DFT results

Task: estimate the HSE result for PdRuSc2 [Fm-3m, no. 225] (remark: doubtful: it includes the strain energy of another functional's geometry).
Answer: energy of formation -0.9 eV per atom

Q: What does GGA-PBEsol give for HgCd2MgS4 [Pm, no. 6] (remark: doubtful)?
A: The static permittivity is 10.

Q: What does r²SCAN give for AuCuBa2O4 [P4/mmm, no. 123] (remark: without LO-TO splitting)?
A: The top optical phonon is 585 cm⁻¹.

Q: What does HSE give for Cs2Cd2SPo2 [C2/m] (+2% uniaxial strain along [001])?
A: The volume is 41 Å³ per atom.

Task: estimate the AM05 result for SnV3 [P4/mmm, no. 123].
Answer: volume 15 Å³ per atom
When SnV3 (Pm-3n) is measured, the volume is 15.35 Å³/atom (diffraction).

Q: What does DFT-LDA give for Zn3Al [R-3m, no. 166]?
A: The density of states within about 0.2 eV of the Fermi level is 0.288 states/eV per atom and the mean Fermi velocity is 13.82 10⁵ m/s.

Q: What does HSE give for chalcopyrite GaAgTe2 (uniaxial [110] strain of -1.5%)?
A: The calculated band gap is 1.2 eV.
In the lab, unstrained GaAgTe2 (chalcopyrite, I-42d) shows a band gap of 1.32 eV (300 K).

Q: What does DFT-LDA give for MgCdGe2Bi2As2 [C2, no. 5]?
A: The energy of mixing from MgCdGe2As4 and MgCdGe2Bi4 in the I-4 structure is 30.11 meV/atom.

Q: What does MACE-MPA-0 (machine-learned potential) give for Co5AlTa2 [C222, no. 21] (uniaxial [100] strain of +1.2%)?
A: The lowest optical phonon at the zone centre (negative if imaginary) is 72.25 cm⁻¹.

Q: What does GGA-PBEsol give for Ti3Zr2HfN6 [C2/m, no. 12] (remark: doubtful: it relaxed to a cell whose proportions differ from the given one's by over 8%)?
A: The bulk modulus is 278 GPa.

Q: What does GGA-PBEsol give for Mn2La2O3S2 [I4/mmm, no. 139]?
A: The bulk modulus is 84 GPa.

Task: estimate the PET-OMat-S (machine-learned potential) result for AlGa3AsSb3 [Pmm2, no. 25] (remark: without LO-TO splitting).
Answer: top optical phonon 317 cm⁻¹

Task: estimate the HSE result for RhPt2Mo4Nb [P-4m2, no. 115].
Answer: density of states within about 0.2 eV of the Fermi level 0.342 states/eV per atom

Q: What does GGA-PBEsol give for ReLi3O4 [I-42m, no. 121]?
A: The volume is 11 Å³ per atom.

Q: What does SOGGA give for TiMoCN [P4mm] (on the lattice of TiNbCN)?
A: The density of states within about 0.2 eV of the Fermi level is 0.551 states/eV per atom.

Task: estimate the GGA-PBEsol result for CoTiS2 [P-31m, no. 162] (remark: doubtful).
Answer: energy of formation -0.9 eV per atom

Q: What does optPBE-vdW give for CoCN2 [P63/mmc, no. 194]?
A: The energy of formation is 0.2 eV per atom.

Task: estimate the GGA-PBEsol result for MoW2Ta3 [P2/m, no. 10].
Answer: calculated band gap 0.0 eV

Q: What does GGA-PBEsol give for Cu5Ir [R32, no. 155]?
A: The lowest optical phonon at the zone centre (negative if imaginary) is 101.8 cm⁻¹, the resistivity from phonons at 300 K (in the basal plane) is 8.316 μΩ cm, the resistivity from phonons at 300 K (along c) is 12.56 μΩ cm, the electron-phonon coupling constant λ is 0.138 and the electrons' mean free path at 300 K is 14.65 nm.

Q: What does GGA-PBEsol give for Li4NCl [R-3m, no. 166]?
A: The mean electron mass is 0.42 electron masses.

Q: What does MACE-MPA-0 (machine-learned potential) give for B2S3 [Cmc21, no. 36]?
A: The bulk modulus is 73 GPa.

Q: What does MACE-MPA-0 (machine-learned potential) give for ZnAu2SiSe2S2 [C2, no. 5] (remark: doubtful: it relaxed to a cell whose proportions differ from the given one's by over 8%)?
A: The volume is 24 Å³ per atom.

Task: estimate the HSE result for BaHBrCl [Pm].
Answer: calculated band gap 6.3 eV

Task: estimate the r²SCAN result for AlOsMn [P4/nmm, no. 129] (+2% strain along the [100] axis, no transverse cell relaxation) (remark: without LO-TO splitting).
Answer: top optical phonon 380 cm⁻¹

Q: What does SOGGA11 give for B3N2P [Imm2, no. 44]?
A: The lowest optical phonon at the zone centre (negative if imaginary) is 346.7 cm⁻¹.

Task: estimate the PET-OMat-S+D3(BJ) (machine-learned potential) result for Mg2KCsP2 [P4mm, no. 99].
Answer: volume 26 Å³ per atom

Q: What does r²SCAN give for Y2ZnNi3 [R-3m]?
A: The energy of formation is -0.4 eV per atom.

Q: What does MACE-MPA-0 (machine-learned potential) give for MoAs2 [C2/m, no. 12] (uniaxial [001] strain of +1.5%)?
A: The lowest optical phonon at the zone centre (negative if imaginary) is 133.4 cm⁻¹.

Q: What does PET-OMAD-S (machine-learned potential) give for B2 CuPd [Pm-3m]?
A: The volume is 13 Å³ per atom.
Experimentally, it has a volume of 13.34 Å³/atom (diffraction).

Q: What does r²SCAN give for CuCd3 [Pmm2, no. 25]?
A: The density is 9.002 g/cm³, the mean distance to the nearest neighbour is 2.868 Å, the lattice constant a is 3.059 Å, the lattice constant b is 4.585 Å, the lattice constant c is 5.271 Å and the mean distance from the Cd site to its 12 nearest neighbours is 2.978 Å.

Task: estimate the GGA-PBEsol result for Co3Ta8Si [P422, no. 89].
Answer: density of states within about 0.4 eV of the Fermi level 0.902 states/eV per atom, shear modulus (Hill average) 94.95 GPa, Young's modulus (Hill average) 251.1 GPa, highest zone-centre vibration of the computed cell 403.9 cm⁻¹, energy of mixing from Ta2Si and Ta2Co in the I4/mcm structure -5.202 meV/atom and Poisson's ratio (Hill average) 0.322

Task: estimate the r²SCAN result for Nb4Se3S [P-6m2, no. 187] (pressure: 5 GPa).
Answer: lowest optical phonon at the zone centre (negative if imaginary) 94.06 cm⁻¹